First-principles data

Q: What does r²SCAN give for LiNbTe2 [P63/mmc]?
A: The average volume per atom is 23 Å3/atom.

Task: estimate the r²SCAN result for TiSnO4 [I-4m2] (+1.5% biaxial strain in the (001) plane).
Answer: average volume per atom 13 Å3/atom

Q: What does r²SCAN give for triclinic In₃ZnPTe₃Se [P1]?
A: The average volume per atom is 31 Å3/atom.

Task: estimate the r²SCAN result for Na2YbCl4 [I4/mmm].
Answer: average volume per atom 29 Å3/atom

Task: estimate the SevenNet-0 (machine-learned potential) result for cubic CdZn₃S₄ [Pm3̄m].
Answer: average volume per atom 18 Å3/atom

Task: estimate the MACE-MPA-0 (machine-learned potential) result for Ba3Ca2SnS6 [C2].
Answer: average volume per atom 29 Å3/atom

Task: estimate the r²SCAN result for monoclinic Sr₃Ba₃SSe₃Te₂ [Cm].
Answer: average volume per atom 35 Å3/atom

Q: What does rev-vdW-DF2 give for CaAg2P [Cm]?
A: The average volume per atom is 22 Å3/atom.

Q: What does GGA-PBEsol give for c-zirconium(IV) nitride (+1% (110) biaxial strain)?
A: The average volume per atom is 11 Å3/atom.
Experimentally, unstrained Zr3N4 (I-43d) has a volume of 10.94 Å³/atom (diffraction).

Q: What does r²SCAN give for monoclinic SnMg₂S₃O [Cm]?
A: The average volume per atom is 21 Å3/atom.

Task: estimate the r2SCAN+SOC result for orthorhombic OsNb₁₁ [Immm] (P = 12 GPa).
Answer: average volume per atom 17 Å3/atom

Task: estimate the rev-vdW-DF2 result for Sn3Se4Te2 [P-3m1].
Answer: average volume per atom 28 Å3/atom